First-principles data

monoclinic Li4SnVO6 in C2 | r2SCAN+U | avg. spin mag. moment per V (own + induced): 1 μB
tetragonal WMo9 in P4/mmm | DFT-r2SCAN | mean Bader effective charge Q_B of W: -0.10 e | mean Bader effective charge Q_B of Mo: 0.01 e
orthorhombic LiAg2BrCl2 in Cmc2_1 | r2SCAN+rVV10 | nearest-neighbour bond length d(Li–Cl): 2.29 Å | nearest-neighbour bond length d(Li–Br): 2.48 Å | nearest-neighbour bond length d(Ag–Cl): 2.52 Å
PbClF in Pnma | DFT-r2SCAN | average volume per atom: 21 Å³/atom [experiment: PbClF (P4/nmm): volume 20.40 Å³/atom (diffraction)]
monoclinic Zr2CuGe in P2_1/m | DFT-r2SCAN | occupation n_4p per Ge atom: 3.3 | occupied Ge 4p band center relative to the Fermi level: -2.81 eV
orthorhombic Ti2Cu in Cmcm | DFT-r2SCAN | nearest-neighbour bond length d(Ti–Cu): 2.62 Å | shortest Ti–Ti bond length: 2.78 Å
C16H12N4O2S in P-1 | r2SCAN+rVV10 | electron DOS effective mass: 5.2 m₀ | effective density of states in the conduction band at 300 K: 3e+20 per cm³ | spacing of the two lowest CBs: 0.01 eV | hole effective mass m_h*: 1.2 m₀ | effective hole mass for density of states calculations: 3.3 m₀ | N_v at 300 K: 1.5e+20 per cm³
orthorhombic LuRuH4 in Ama2 | DFT-r2SCAN | reflectivity at 450 nm: 29 % | reflectivity at 550 nm: 29 % | reflectivity at 633 nm: 41 % | reflectivity at 650 nm: 43 %